DFT results

[r2SCAN+D4] perfluoropentacene (C22F14): volume = 10.7 Å³/atom; vs measured: volume 11.07 Å³/atom (173 K, diffraction)
[r²SCAN] Ba2Y2O5 (Pbam): volume = 17.9 Å³/atom
[r²SCAN] Cu3O2Rb (No. 164): volume = 19.5 Å³/atom
[r²SCAN] AuLa2Ru (No. 38): volume = 25.7 Å³/atom
[HSE] CdMg3S4 (No. 31): volume = 23.4 Å³/atom
[r²SCAN] Ag5Sn3 (No. 63): volume = 20.8 Å³/atom
[r²SCAN] Li2O3Pd (No. 12): volume = 9.0 Å³/atom
[r2SCAN+rVV10] Ga2InN3 (No. 36): volume = 12.5 Å³/atom
[r²SCAN] AsLiSr (No. 62): volume = 23.2 Å³/atom; vs measured: volume 23.13 Å³/atom (295 K, diffraction)
[r²SCAN] Th3PN3 (R-3): volume = 21.2 Å³/atom
[r2SCAN+U] NiFeO(PO4) (Pnma): volume = 10.8 Å³/atom; vs measured: volume 10.75 Å³/atom (diffraction)
[HSE] AsLiO3 (No. 15): volume = 12.5 Å³/atom; vs measured: volume 11.80 Å³/atom (diffraction)
[r2SCAN+rVV10] As2La3O (No. 62): volume = 25.8 Å³/atom
[r²SCAN] FeGa (No. 123): volume = 12.9 Å³/atom; vs measured: FeGa (R-3m): volume 13.33 Å³/atom (diffraction)
[r²SCAN] Al5BaCuPd (No. 44): volume = 19.3 Å³/atom
[r²SCAN] melilite-type Be2Er2GeO7: volume = 10.6 Å³/atom; vs measured: volume 10.86 Å³/atom (diffraction)
[HSE06+D3] Ga5La3O12 (No. 230): volume = 12.4 Å³/atom
[r²SCAN] TiGe (P213), no spin: volume = 16.3 Å³/atom
[HSE] zincblende MgTe: volume = 33.8 Å³/atom; vs measured: MgTe (P63mc): volume 32.42 Å³/atom (diffraction)
[r²SCAN] InPr2Pt2 (No. 127): volume = 24.2 Å³/atom
[r²SCAN] Ca4K2O21Si8 (No. 2): volume = 13.7 Å³/atom; vs measured: volume 13.75 Å³/atom (298 K, diffraction)
[r2SCAN+rVV10] AsCs2Te3 (No. 14): volume = 42.1 Å³/atom
[r2SCAN+rVV10] AgTaS2 (P63/mmc): volume = 18.6 Å³/atom
[HSE] N3VZn2 (No. 36), non-spin-polarized: volume = 11.5 Å³/atom
[r²SCAN] CoPtSn4 (No. 123): volume = 20.9 Å³/atom
[r²SCAN] HoTl (No. 221): volume = 26.4 Å³/atom; vs measured: volume 26.05 Å³/atom (diffraction)
[r²SCAN] Y2MnFeO6 (P21/c): volume = 11.2 Å³/atom
[GGA-PBEsol] N4TiZr3 (No. 166): volume = 11.2 Å³/atom
[r2SCAN+rVV10] Cd4SeTe3 (No. 121): volume = 32.9 Å³/atom
[r2SCAN+U] Cr3O14P4 (No. 2): volume = 11.3 Å³/atom
[r2SCAN+rVV10] Rb2SiAs2 (Ibam): volume = 31.7 Å³/atom
[r²SCAN] GeMg3O5 (No. 186): volume = 11.3 Å³/atom